Calculated properties

epsilon-iron monosilicide
functional: SevenNet-l3i5 (machine-learned potential)
volume per atom: 11.0 Å3/atom

Mo4GaTe8 [F-43m], -1% biaxial strain in the (001) plane
functional: DFT (PBE)
volume per atom: 25.1 Å3/atom

laitakarite (Bi4Se3), ε_biax = +2% in the (11-20) plane
functional: PBE+D3(BJ)
volume per atom: 30.5 Å3/atom
experimental value: unstrained Bi4Se3 (R-3m): volume = 30.08 Å³/atom (diffraction)

monoclinic AlSc4InN6 [C2/m, no. 12]
functional: DFT (PBEsol)
volume per atom: 11.0 Å3/atom

cubic BaCl2 [Fm-3m], +1.5% uniaxial strain along [001]
functional: DFT (LDA)
volume per atom: 30.5 Å3/atom
experimental value: unstrained BaCl2 (Fm-3m): volume = 32.95 Å³/atom (diffraction)

monoclinic Mg3Zn4O7 [Cm, no. 8], 43% unlike-species pairs, Cm ordering
functional: DFT (PBEsol)
volume per atom: 11.9 Å3/atom

TaNb3V2C6 [C2/m], -0.8% uniaxial strain along [010]
functional: PET-MAD-S 1.6 (machine-learned potential)
volume per atom: 10.5 Å3/atom

CdCTe2 [R3m]
functional: DFT (LDA)
volume per atom: 23.3 Å3/atom

tetragonal molybdenum digermanide, ε_biax = -1% in the (001) plane
functional: PET-MAD-S 1.6 (machine-learned potential)
volume per atom: 14.8 Å3/atom
experimental value: unstrained MoGe2 (Pnma): volume = 15.65 Å³/atom (diffraction)

In5P2As2Sb [I-4m2]
functional: PET-OMAD-S+D3(BJ) (machine-learned potential)
volume per atom: 27.4 Å3/atom

orthorhombic Ti2TaAl3 [Pmmm, no. 47], ε_biax = +2% in the (100) plane
functional: EAM (force field)
remark: doubtful: it relaxed to a cell whose proportions differ from the given one's by over 8%
volume per atom: 18.2 Å3/atom

trigonal ordered Cd0.5Zn0.5Se [P3m1, no. 156]
functional: PET-OMat-S (machine-learned potential)
volume per atom: 26.7 Å3/atom